Q: What does HSE06 give for AgCuS in Cmcm (-1.2% biaxial strain in the (010) plane) (remark: doubtful: the step to a band edge, which was taken from another method's bands, may not hold here)?
A: The calculated minimum direct energy gap is 0.921 eV.
In experiments on unstrained AgCuS (room-temperature orthorhombic (beta), Cmc21), the band gap is 1.25 eV (powder, 300 K, diffuse reflectance).

Task: estimate the GGA-PBE result for WCrP2I2 in P-6m2 (remark: doubtful: it includes the strain energy of another functional's geometry).
Answer: formation energy from the elements 0.42 eV atom⁻¹

Q: What does RPBE give for KTlAl2F8 in Cmmm?
A: The V/N is 15.2 A^3/atom.

Task: estimate the r²SCAN result for Mn2Pt3Ni3 in P4mm.
Answer: formation energy from the elements -0.38 eV atom⁻¹

Task: estimate the HSE06@PBE result for ordered SiS0.25Se1.75 in C2.
Answer: calculated minimum direct energy gap 3.523 eV

Q: What does HSE06@PBE give for Ba2SrSi6N2O12 in P3 (at 3 GPa)?
A: The calculated minimum direct energy gap is 6.744 eV.

Q: What does HSE06@PBE give for K2NbBiO6 in Fm-3m?
A: The calculated band gap Eg is 1.81 eV.

Task: estimate the PET-OMAD-S (machine-learned potential) result for ordered Hf0.25Zr0.75O2 in I-42m (+0.8% biaxial strain in the (110) plane).
Answer: energy relative to the unstrained structure 1.266 meV/atom and ⟨σ∥⟩ (tension positive) 2.228 GPa

Task: estimate the GGA-PBE result for SnSiC2 in P3m1.
Answer: formation energy from the elements 0.42 eV atom⁻¹

Q: What does GGA-PBEsol give for FeMnSSe in R3m (+2.4% biaxial strain in the (10-10) plane)?
A: The a is 3.447 angstrom, the c is 16.82 angstrom, the mass density is 6.247 g/cm^3, the ⟨dNN⟩ is 2.336 angstrom, the shortest center-to-vertex distance in the Mn coordination polyhedron is 2.409 angstrom and the longest Mn bond length in the first coordination shell is 2.621 angstrom.

Q: What does GGA-PBE give for Co22InB6 in Fm-3m?
A: The a is 10.50 angstrom.

Q: What does GGA-PBEsol give for Zn2HgTe3 in I-4m2?
A: The V/N is 30.0 A^3/atom.